Computed values

1. K2AgVSe4 in Fddd, -1% biaxial strain in the (001) plane: SevenNet-0 (machine-learned potential) mean atomic volume 30.2 Å^3/atom [experiment: unstrained K2AgVSe4 (Fddd): volume 28.67 Å³/atom (diffraction)]
2. FeCo6Pt in P4/mmm, +1.5% biaxial strain in the (110) plane: DFT (PBEsol) lattice parameter a 3.570 Å, unit-cell edge length c 7.215 Å, calculated density 10.92 g/cc, mean nearest-neighbour (NN) spacing 2.492 Å, shortest Pt–neighbor distance in the first coordination shell 2.492 Å, distance from platinum to the furthest atom in its first coordination sphere 2.576 Å
3. ordered In0.4Ga0.6As in Imm2, -2.4% biaxial strain in the (001) plane: DFT (r2SCAN) lattice parameter a 4.027 Å, b lattice parameter 20.14 Å, unit-cell edge length c 5.988 Å, calculated density 5.564 g/cc, mean nearest-neighbour (NN) spacing 2.471 Å, shortest Ga–neighbor distance in the first coordination shell 2.435 Å
4. MgPb2TeO6 in Fm-3m, +1% biaxial strain in the (001) plane: DFT (PBE) (remark: without LO-TO splitting) top zone-centre optical mode 721 cm^-1 [experiment: unstrained MgPb2TeO6 (Fm-3m): highest zone-centre phonon 761 cm⁻¹ (powder, Raman)]